Simulation summary

Task: estimate the DFT (PBEsol) result for hexagonal AgCs3O (P63/mmc, #194) (-3% (10-10) biaxial strain, out-of-plane dimension fixed) (remark: without LO-TO splitting).
Answer: highest Γ-point phonon frequency 331 cm^-1

Q: What does DFT (PBEsol) give for C15 Ir2Y (Fd-3m, #227) (-1.5% (001) biaxial strain, out-of-plane dimension fixed)?
A: The DOS within ~0.2 eV of E_F is 0.585 states/eV per atom, the energy difference ΔE with respect to the unstrained lattice is 12.47 meV atom⁻¹ and the mean in-plane stress (negative in compression) is -7.925 GPa.

Q: What does HSE06@PBE give for monoclinic O3W (P21/c, #14) (-0.8% [001] uniaxial strain) (remark: doubtful: the cells may differ in a second way, such as a distortion that only some of them made, so their differences needn't come from the stated change)?
A: The computed direct band gap is 2.958 eV.
In experiments on unstrained O3W (P21/c), the smallest direct gap is 3.5 eV (direct optical gap, photoelectrochemical).

Q: What does DFT-LDA give for orthorhombic CoFe2 (Fmmm, #69) (biaxial ε_∥ = +1.5%, (010) plane)?
A: The DOS within ~0.2 eV of E_F is 1.052 states/eV per atom, the average electron speed at the Fermi level is 3.079 10⁵ m/s, the near-E_F spin polarization is -27.76 % and the maximum local spin moment is 2.374 μ_B.

Task: estimate the DFT (PBEsol) result for CsRbPb2F6 (P4/mmm).
Answer: V/N 22 Å3/atom

Q: What does MACE-MPA-0 (machine-learned potential) give for rhombohedral ordered In0.4Al0.6Sb0.4As0.6 (R3m, #160)?
A: The wavenumber of the lowest-lying optical phonon at the Brillouin zone centre (negative if imaginary) is 29.98 cm^-1.

Q: What does r2SCAN meta-GGA give for rhombohedral BInPSb (R3m, #160) (remark: without LO-TO splitting)?
A: The highest Γ-point phonon frequency is 681 cm^-1.

Q: What does rev-vdW-DF2 give for trigonal O5Sb2Zn2 (P-3m1, #164) (in the Cd2Sb2O5 lattice)?
A: The avg. NN distance r_NN is 2.245 Å and the average distance from the Zn site to its 6 nearest neighbors is 2.280 Å.

Task: estimate the HSE06@PBE result for Sn2Ge2SSe3 (Pm) (+3% biaxial strain in the (001) plane, other dimensions held).
Answer: computed energy band gap 1.5 eV

Task: estimate the PBEsol+SOC result for a sheet of Zn2NBr.
Answer: computed energy band gap 0.6 eV

Task: estimate the PET-OMAD-S (machine-learned potential) result for Ta2WC3 (C2/m).
Answer: K_0 327 GPa

Q: What does DFT (PBE) give for monoclinic ordered PdGe0.4Si0.6 (C2/m, #12) (remark: doubtful: the average over energy may be far from the value at the Fermi level itself, and can even change the other way)?
A: The DOS within ~0.2 eV of E_F is 0.331 states/eV per atom.

Task: estimate the rev-vdW-DF2 result for Sb2SiWO8 (Pm).
Answer: direction-averaged hole mass m_h (harmonic mean) 1.630 m0

Task: estimate the PBE+U result for orthorhombic C4EuFe (Pbam, #55).
Answer: magnetic moment per atom 0.8 μ_B/atom

Task: estimate the DFT-LDA result for tetragonal Al8Mn4Ti (I4/mmm, #139) (remark: doubtful: it includes the strain energy of another functional's geometry).
Answer: formation energy from the elements -0.3 eV/atom

Task: estimate the DFT (PBE) result for MgCd2ZnO4 (P3m1).
Answer: direction-averaged hole mass m_h (harmonic mean) 0.332 m0, Hill-averaged shear modulus G_H 28.17 GPa, E_VRH 77.33 GPa, elastic stiffness c11 132.7 GPa and elastic stiffness c12 76.72 GPa

Task: estimate the r2SCAN meta-GGA result for C49 Ge2Hf (biaxial ε_∥ = -1%, (001) plane).
Answer: cell parameter a 3.747 Å, length of lattice vector b 14.84 Å, c 3.769 Å, calculated density 10.26 g/cm3, avg. NN distance r_NN 2.662 Å and shortest bond length from Ge to its first coordination sphere 2.582 Å
In experiments on Ge2Hf (Cmcm), a = 3.815, b = 15.004, c = 3.78 Å (diffraction, on the paper's own axes).

Task: estimate the RPBE result for a 2D slab of PtSnTe4.
Answer: ionization potential 4.7 eV

Task: estimate the PET-MAD-S 1.6 (machine-learned potential) result for trigonal HfMo3N6Nb2 (P3m1, #156).
Answer: V/N 11 Å3/atom

Q: What does DFT (PBEsol) give for monoclinic ordered Hf0.5Zr0.5O2 (Pc, #7) (biaxial ε_∥ = +1%, (010) plane)?
A: The static k value is 20.
Experimentally, Hf0.5Zr0.5O2 (alloy, mixed orthorhombic/tetragonal) has a static permittivity of 36 (298 K, 10 nm ALD film, oxygen-rich (10 s ozone dose), 1 kHz, zero bias, small-signal capacitance).

Q: What does PET-MAD-S 1.6+D3(BJ) (machine-learned potential) give for hexagonal InN?
A: The Hill-averaged shear modulus G_H is 54.16 GPa, the E_VRH is 144.2 GPa, the elastic stiffness c11 is 223.6 GPa, the elastic stiffness c12 is 115.7 GPa, the elastic stiffness c13 is 95.15 GPa and the elastic stiffness c33 is 226.4 GPa.
Measurements on it find a C12 of 104 GPa (298 K). Measurements on InN (P63mc) find a C11 of 225 GPa (film, grazing-incidence inelastic x-ray scattering), a C13 of 108 GPa (film, grazing-incidence inelastic x-ray scattering) and a C33 of 265 GPa (film, grazing-incidence inelastic x-ray scattering).

Q: What does r2SCAN meta-GGA give for tetragonal MoNbRu2 (P4mm, #99)?
A: The DOS within ~0.2 eV of E_F is 1.062 states/eV per atom and the average electron speed at the Fermi level is 2.999 10⁵ m/s.

Task: estimate the DFT-LDA result for monoclinic Cd2HgMg2Te6Zn (C2, #5) (biaxial ε_∥ = +1%, (100) plane).
Answer: electron band mass 0.08 m0

Task: estimate the EAM (force field) result for C15 Co2Ti (Fd-3m, #227) (remark: without LO-TO splitting).
Answer: highest Γ-point phonon frequency 414 cm^-1

Q: What does r2SCAN meta-GGA give for ZnTiMoO6 (Cm)?
A: The computed energy band gap is 2.3 eV.

Q: What does r2SCAN meta-GGA give for rhombohedral CHgOSn (R3m, #160) ([1-100], [0001] shear strain component = +5.4%)?
A: The energy difference ΔE with respect to the unstrained lattice is 5.433 meV atom⁻¹ and the shear stress τ is 1.756 GPa.

Task: estimate the r2SCAN meta-GGA result for CuPt-ordered In0.5Ga0.5Sb (R3m, #160).
Answer: V/N 32 Å3/atom

Task: estimate the PET-OMat-S (machine-learned potential) result for rhombohedral AsBGaSb (R3m, #160).
Answer: V/N 21 Å3/atom

Q: What does DFT (PBEsol) give for a sheet of NdLaS6?
A: The DOS within ~0.2 eV of E_F is 0.618 states/eV per atom, the near-E_F spin polarization is 71.77 % and the maximum local spin moment is 2.872 μ_B.

Task: estimate the DFT (PBE) result for BaS (P63/mmc) (started as NiAs type).
Answer: formation energy from the elements -2.0 eV/atom
As measured, BaS (Fm-3m) has a formation enthalpy of -111.2 kcal/mol, or -2.411 eV/atom (291 K).

Task: estimate the MS2 result for Hf4TaC5 (I4/mmm).
Answer: DOS within ~0.2 eV of E_F 0.175 states/eV per atom

Task: estimate the DFT (PBEsol) result for tetragonal ordered Sc0.5In0.5N (P4/mmm, #123) (+0.75% [001] uniaxial strain).
Answer: cell parameter a 3.207 Å, c 4.635 Å, calculated density 6.541 g/cm3, avg. NN distance r_NN 2.268 Å, shortest bond length from In to its first coordination sphere 2.268 Å and d_max from In to its first coordination shell 2.317 Å